crystal & space group & case & functional & result & lab value \\
\hline
defect chalcopyrite ZnGa$_2$Se$_4$ & - & temperature: 300, bands: hse06, carriers: holes, doping: 19 & derived from HSE06 and from r2SCAN's bands fitted to HSE06's (with spin-orbit coupling) & calculated energy gap including spin-orbit interaction 2.38 eV & band gap = 2.2 eV (defect chalcopyrite, 298 K, approximate) \\
tetragonal SrGa$_4$ & No. 139 & - & PBEsol with the coupling to phonons & Sommerfeld coefficient 3.00 mJ/(mol K²) & - \\
cubic perovskite CsSnCl$_3$ & - & - & r2SCAN+rVV10 & calculated Kane energy E$_P$ of the lowest direct interband transition 9.54 eV & - \\
orthorhombic NaNH$_2$ & No. 38 & - & r2SCAN+D3 & volume per atom 8.8 A^3/atom & NaNH2 (Fddd): volume = 11.79 Å³/atom (diffraction) \\
rhombohedral LaAuAl$_4$Ge$_2$ & No. 166 & - & PBEsol & bulk resistivity at room temperature 19.0 micro-ohm cm & - \\
Ta3O7F & P2/m & - & r2SCAN+rVV10 & ρ$_{calc}$ 7.65 g/cm3; E$_{hull}$ (compound itself excluded from the hull) 41 meV per atom; cohesive energy 7.33 eV/atom & - \\
monoclinic PbSi$_5$O$_{12}$ & No. 12 & - & r2SCAN, averaged at 300 K & avg. m$_h$* 1.48 m_e & - \\
KBr3 & Pbca & - & r2SCAN & ε$_∞$ (r2SCAN) 3.49 & - \\